First-principles data

1. AgC4NH3I [P-1]: DSH theoretical largest gap near EF 3.896 eV, theoretical E_LUMO − E_HOMO 3.896 eV; vs lab value: optical gap 2.92 eV (powder, diffuse reflectance)
2. Li2MnF5 [C2/c], neutral F-site vacancy (next to 2 Li and 2 Mn), 32-atom host supercell: DD-r2SCANH (remark: doubtful) theoretical largest gap near EF 3.082 eV
3. Na2CaGeCl6 [R3], Br on the Cl site (site 1 of 2), sublattice concentration 1/24: r²SCAN theoretical largest gap near EF 4.298 eV, theoretical E_LUMO − E_HOMO 4.298 eV
4. CuHg2BSe4 [I-4], Al on the B site, sublattice concentration 1/5: HSE theoretical largest gap near EF 0.777 eV, theoretical E_LUMO − E_HOMO 0.777 eV
5. Ba3HfTi2O9 [P-3m1]: HISS theoretical largest gap near EF 4.476 eV, theoretical E_LUMO − E_HOMO 4.476 eV
6. Li5AlS4 [P2_1/m]: HSE theoretical largest gap near EF 4.682 eV, theoretical E_LUMO − E_HOMO 4.682 eV
7. AgAlS2 [P3m1], Bi on the Al site, sublattice concentration 1/9: RS-DDH theoretical largest gap near EF 2.259 eV, theoretical E_LUMO − E_HOMO 2.259 eV; vs lab value: undoped AgAlS2 (I-42d): band gap 3.13 eV (single crystal, room-temperature gap)
8. ordered Mg0.25Cd0.75S0.75Te0.25 [Cm], neutral Cd-site vacancy (site 5 of 6), 32-atom host supercell: HSE theoretical largest gap near EF 1.691 eV, theoretical E_LUMO − E_HOMO 0.000 eV
9. ordered In0.375Ga0.25Al0.375As [Cm]: rev-vdW-DF2 theoretical largest gap near EF 0.341 eV, theoretical E_LUMO − E_HOMO 0.341 eV
10. Cd5ZnSe4Te2 [Cm]: mBEEF theoretical largest gap near EF 1.045 eV, theoretical E_LUMO − E_HOMO 1.045 eV
11. ordered Sn0.5Ge0.5S0.125Se0.875 [Pm]: DD-RSH-CAM theoretical largest gap near EF 0.927 eV, theoretical E_LUMO − E_HOMO 0.927 eV
12. Si7C [I-42m], N on the C site, sublattice concentration 1/8: HSE theoretical largest gap near EF 0.793 eV, theoretical E_LUMO − E_HOMO 0.000 eV
13. Zn6Se5Te [Cm], neutral Se-site vacancy (site 1 of 5), 36-atom host supercell: DD-RSH-CAM theoretical largest gap near EF 2.666 eV, theoretical E_LUMO − E_HOMO 2.666 eV
14. InGa3N4 [Pmm2], neutral N vacancy (next to 2 Ga and 2 In), 32-atom cell: r²SCAN (remark: doubtful) theoretical largest gap near EF 2.158 eV; vs lab value: InGa3N4 (alloy, P63mc): band gap 2.55 eV (film, 105 nm, 295 K, optical transmission)
15. BeCN2 [I-4m2]: DFT-LDA theoretical largest gap near EF 3.597 eV, theoretical E_LUMO − E_HOMO 3.597 eV
16. SnH2F2 [P2_1]: rVV10 theoretical largest gap near EF 3.492 eV, theoretical E_LUMO − E_HOMO 3.492 eV
17. KFeAgF6 [C2]: r²SCAN (remark: doubtful) theoretical largest gap near EF 1.394 eV
18. tetradymite-type Bi2Te2Se [R-3m]: HSE06+D3(BJ) theoretical largest gap near EF 0.496 eV, theoretical E_LUMO − E_HOMO 0.496 eV; vs lab value: band gap 0.3 eV
19. CsGdZnTe3 [Cmcm], I on the Te site (4-fold site), sublattice concentration 1/18: PBE0 theoretical largest gap near EF 1.892 eV, net spin magnetisation per cell 43 μB, maximum atom-resolved spin moment 6.921 μB; vs lab value: CsGdZnTe3 (Cmcm): optical gap 2.13 eV (at an unstated temperature, by optical absorption, on a single crystal)
20. scheelite-type BaWO4, Ga on the W site, sublattice concentration 1/8: r2SCAN+rVV10 theoretical largest gap near EF 3.682 eV, theoretical E_LUMO − E_HOMO 0.311 eV
21. Chevrel-phase Mo3S4: optB88-vdW theoretical largest gap near EF 0.420 eV, theoretical E_LUMO − E_HOMO 0.000 eV; vs lab value: band gap 0 eV (Mo6PbS8 type, a metal, no gap)
22. Sc2Zn2O5 [R3m], neutral Zn-on-Sc antisite (5-fold site), 36-atom cell: RS-DDH theoretical largest gap near EF 3.551 eV, theoretical E_LUMO − E_HOMO 0.922 eV, net spin magnetisation per cell 1 μB, maximum atom-resolved spin moment 0.440 μB
23. GaSH [P1]: GW (G0W0 from r2SCAN) theoretical largest gap near EF 3.635 eV, theoretical E_LUMO − E_HOMO 3.635 eV
24. ordered CdSe0.5Te0.5 [Cm], As on the Te site (site 3 of 4), dopant: As, 12.5%: r²SCAN theoretical largest gap near EF 0.598 eV, theoretical E_LUMO − E_HOMO 0.000 eV
25. Ga5Al2Sb7 [P1]: HSE theoretical largest gap near EF 1.172 eV, theoretical E_LUMO − E_HOMO 1.172 eV
26. ordered In0.4Al0.6P [I-4m2]: mBEEF theoretical largest gap near EF 1.950 eV, theoretical E_LUMO − E_HOMO 1.950 eV
27. LuVO4 [C2/c], Bi on the vanadium site, sublattice concentration 1/4: DD-r2SCANH theoretical largest gap near EF 4.030 eV, theoretical E_LUMO − E_HOMO 4.030 eV; vs lab value: undoped LuVO4 (I41/amd): band gap 3.79 eV (normal-incidence reflectance maximum)
28. rock-salt ZnO [Fm-3m], Sc substituting for Zn, 1 in 27: SCAN+rVV10 theoretical largest gap near EF 1.476 eV, theoretical E_LUMO − E_HOMO 0.000 eV; vs lab value: undoped ZnO (phase not stated): band gap 3.2 eV (near room temperature)
29. hexagonal perovskite Ba5Nb4O15, Mn on the Nb site (3-fold site), sublattice concentration 1/4: SCAN+rVV10 (remark: doubtful: the cell isn't fully relaxed) theoretical largest gap near EF 2.017 eV, theoretical E_LUMO − E_HOMO 0.000 eV; vs lab value: undoped Ba5Nb4O15 (P-3m1): band gap 3.59 eV (powder, UV-vis diffuse reflectance)
30. Zr2TiGeO8 [Cmm2]: HSE theoretical largest gap near EF 3.847 eV, theoretical E_LUMO − E_HOMO 3.847 eV
31. ordered In0.5Al0.5P0.25As0.75 [P-4m2], Ge on the P site, sublattice concentration 1/4: r²SCAN theoretical largest gap near EF 1.057 eV, theoretical E_LUMO − E_HOMO 0.000 eV
32. gamma-TeO2 [P212121], P substituting for O (next to 1 Te), 1 in 16: HSE theoretical largest gap near EF 1.653 eV, theoretical E_LUMO − E_HOMO 1.653 eV, net spin magnetisation per cell 1 μB, maximum atom-resolved spin moment 0.540 μB; vs lab value: undoped TeO2 (α, P41212): optical gap 3.75 eV